{"formula": "beta-Y2Si2O7", "sg": "C2/m", "xc": "r2SCAN meta-GGA", "remark": "no self-trapped carrier was found", "electron self-trapping energy [eV]": 0.00}
{"formula": "Ir₃Sb₂Te₉", "sg": "Cmcm, no. 63", "xc": "r2SCAN meta-GGA", "ΔHf [eV atom⁻¹]": -0.19}
{"formula": "Mg₂N₃Ta", "sg": "P2₁/c, no. 14", "xc": "r2SCAN meta-GGA", "density [g/cc]": 7.21, "energy above the convex hull of competing phases [meV per atom]": -205, "E_coh per atom [eV atom⁻¹]": 5.61}
{"formula": "C₄IrLa₃", "sg": "C2/m, no. 12", "xc": "r2SCAN+rVV10", "computed energy gap [eV]": 0.00}
{"formula": "O₃PbTi", "sg": "Fd3̄m, no. 227", "measured": "O3PbTi (P4mm): volume = 12.66 Å³/atom (90 K, diffraction)", "xc": "r2SCAN+U", "volume per atom [Å^3/atom]": 13.5}
{"formula": "Sc₂Te₃", "sg": "Fddd, no. 70", "measured": "Sc2Te3 (Sc2Te3 type, rhombohedral, R-3m): density = 5.26 g/cm³ (298 K); Sc2Te3 (phase not stated): cohesive energy = 4.38 eV per atom (heats of formation)", "xc": "r2SCAN+rVV10", "density [g/cc]": 5.29, "energy above the convex hull of competing phases [meV per atom]": -51, "E_coh per atom [eV atom⁻¹]": 4.63}
{"formula": "CaYSi2Te6", "sg": "P312", "xc": "r2SCAN+rVV10", "shear modulus G [GPa]": 8, "Young's modulus [GPa]": 22}
{"formula": "alpha-Mg(0001) slab", "measured": "Mg (P63/mmc): mean surface energy = 0.79 J/m²", "xc": "r2SCAN meta-GGA", "surface formation energy [J m-2]": 0.61}
{"formula": "Y3Ni2", "sg": "C2/m", "case": "(20-3) surface", "xc": "r2SCAN meta-GGA", "E_vac − EF [eV]": 2.82}
{"formula": "spinel CdSc₂Se₄", "xc": "r2SCAN+rVV10", "density [g/cc]": 4.86, "energy above the convex hull of competing phases [meV per atom]": -3, "E_coh per atom [eV atom⁻¹]": 4.56}
{"formula": "Co8PoO4(SO4)7", "sg": "Cmm2", "xc": "r2SCAN+U", "volume per atom [Å^3/atom]": 11.5}
{"formula": "K₃S₁₂Sc₈(001) slab", "sg": "P2/m, no. 10", "xc": "r2SCAN meta-GGA", "E_vac − EF [eV]": 1.34}
{"formula": "S₂Se₁₂Zr₇", "sg": "P3̄, no. 147", "xc": "r2SCAN+rVV10", "density [g/cc]": 5.18, "energy above the convex hull of competing phases [meV per atom]": 53, "E_coh per atom [eV atom⁻¹]": 5.36}
{"formula": "GeMnTa", "sg": "P6̄2m, no. 189", "xc": "r2SCAN meta-GGA", "remark": "the magnetic order is undecided", "highest magnetic moment on any atom [μ_B]": 3.02, "spontaneous magnetization [T]": 0.21, "abs(P(EF)) [%]": 22, "energy of the lowest non-ferromagnetic order relative to the ferromagnetic state [meV per magnetic atom]": -71}
{"formula": "FeNi2Te", "sg": "Amm2", "xc": "r2SCAN, for its lowest face", "specific surface energy [J m-2]": 0.14, "work function Φ [eV]": 4.44}
{"formula": "Si39BC39As", "sg": "P1", "xc": "r2SCAN meta-GGA", "ΔHf [eV atom⁻¹]": -0.26}